HfVS4, sheet, +0.8% uniaxial strain in its plane, at right angles to a shortest lattice vector | MACE-MPA-0 (machine-learned potential) | energy relative to the unstrained cell: 0.449 meV/atom | uniaxial stress, positive in tension: 0.514 N/m
LaFeO3 (Pm-3m, cubic) | PBEsol | volume: 11.0 Å³/atom; vs measured: LaFeO3 (Pnma): volume = 12.11 Å³/atom (diffraction)
Hf3TaFe8 (P3m1, trigonal) | PBE | lattice constant a: 4.904 Å | lattice constant c: 7.979 Å | density: 11.62 g/cm³ | mean distance to the nearest neighbour: 2.573 Å
Ga2Al3P4As (R3m, rhombohedral) | r²SCAN | energy of formation: -0.63 eV/atom
B2 CoAl | LDA | volume: 11.0 Å³/atom
zinc blende HgSe (F-43m, cubic), (001)-plane biaxial strain: -0.75% | r²SCAN (remark: without LO-TO splitting) | top optical phonon: 119 cm-1; vs measured: unstrained HgSe (F-43m): highest zone-centre phonon = 132 cm⁻¹ (far-infrared reflectivity)
MnFe2Pd4Ni5 (P4mm, tetragonal), (110)-plane biaxial strain: -3.6% | PBEsol | volume: 11.8 Å³/atom
TlCl (Fm-3m, cubic) | HSE06@PBE | calculated smallest direct gap: 3.251 eV; vs measured: TlCl (Pm-3m): smallest direct gap = 3.42 eV
Cs2AgFeCl6 (P4/mmm, tetragonal) | PBEsol (remark: doubtful) | density of states within about 0.2 eV of the Fermi level: 0.312 states/eV per atom | spin polarisation near the Fermi level: -61.51 %
Hf4SSe6Te (P3m1, trigonal), uniaxial strain ∥ [1-100]: +3%, transverse dimensions constant | PBE+D3(BJ) | mean distance to the nearest neighbour: 2.665 Å | shortest distance from Se to its first shell of neighbours: 2.646 Å | longest distance from Se to its first shell of neighbours: 2.715 Å
Li6Ti2VF18 (P-3) | PBE+U | lattice constant a: 8.741 Å | lattice constant c: 4.541 Å
HfPtS2Se2 (P3m1, trigonal), uniaxially strained by +2% along [1-100] | r2SCAN+D3(BJ) | calculated smallest direct gap: 1.448 eV
Ga2SbCl (P-6m2, hexagonal) | LDA | volume: 25.8 Å³/atom
Ga4TeSeS2 (P3m1, trigonal), uniaxially strained by -2% along [1-100] | PBE+D3(BJ) (remark: without LO-TO splitting) | top optical phonon: 339 cm-1
B4Si (R-3m) | PBEsol | density of states within about 0.4 eV of the Fermi level: 0.087 states/eV per atom
Ge2SeTe, sheet, +2% biaxial strain in its plane | LDA | hole mass (harmonic mean over directions): 0.131 m_e | energy relative to the unstrained cell: 7.331 meV/atom | mean in-plane stress, positive in tension: 2.629 N/m